DFT results

When Rh₂In₃ [P3̄m1] (under uniaxial strain of -0.8% in the [0001] direction) is calculated with DFT-r2SCAN, the average volume per atom is 19 A^3/atom.
When Cu₂ZnCl₄ [I4̄2m] is calculated with DFT-HSE06, the theoretical smallest direct gap is 3.176 eV.
We ran DFT-HSE06 on Pd₉Al₂Cd [P3̄m1] and found that its min. optical phonon freq. at Γ (imag. as negative) is -38.19 1/cm.
We ran WC on Ba₂CaLaSb₂ [P4̄m2] (remark: doubtful: it includes the strain energy of another functional's geometry) and found that its heat of formation is -0.8 eV atom⁻¹.
We ran HSE12s on NbCu₂Zn₃ [P4/mmm] and found that its electronic density of states near the Fermi level (within about 0.2 eV) is 0.283 states/eV per atom.
When zinc-blende GaAs [F-43m] (+6.75% shear strain between [001] and [110]) is calculated with N12-SX, the theoretical smallest direct gap is 1.049 eV, the strain energy Es is 20.14 meV/atom and the shear stress τ is 4.174 GPa. In experiments on unstrained GaAs (F-43m), the band gap is 1.42 eV (298 K, direct).
We ran DFT (LDA) on Ru₂PtAl₃ [Cmmm] (pressurized to 4.5 GPa) and found that its electronic density of states near the Fermi level (within about 0.2 eV) is 0.268 states/eV per atom.
We ran rVV10 on Hf₃Se₅Te [R3] (remark: doubtful: the gap is so narrow that the bands may be inverted) and found that its average electron effective mass is 0.44 m0.
When AgY₂AsTe₂ [I4̄m2] is calculated with DFT-PBEsol, the average volume per atom is 34 A^3/atom.
We ran DFT-HSE06 on MgCu₂GeSe₃Te [Cm] and found that its average electron effective mass is 0.14 m0.
We ran TM on NaSrP [F4̄3m] and found that its heat of formation is -0.8 eV atom⁻¹.
When hexagonal delafossite ScCuO₂ (pressurized to 5 GPa) is calculated with DFT (LDA), the average volume per atom is 12 A^3/atom. Experiment gives ScCuO2 (P63/mmc) at ambient pressure a volume of 12.78 Å³/atom (11 K, diffraction).
We ran DFT-PBEsol on BaSrAu4Ag2Zn4 [C2/m] (at 3 GPa) and found that its min. optical phonon freq. at Γ (imag. as negative) is 35.07 1/cm.
We ran PET-MAD-S 1.6 (machine-learned potential) on ZrTiCo₂Cu₂In₂ [P4̄m2] and found that its min. optical phonon freq. at Γ (imag. as negative) is 54.81 1/cm.
We ran DFT-PBEsol on Au₅Cu [Pmmm] and found that its λ is 0.179 and its electron mean free path λ (300 K) is 32.19 nm.
We ran vdW-DF-cx on Hf₄PdCu [P4/mmm] and found that its heat of formation is -0.3 eV atom⁻¹.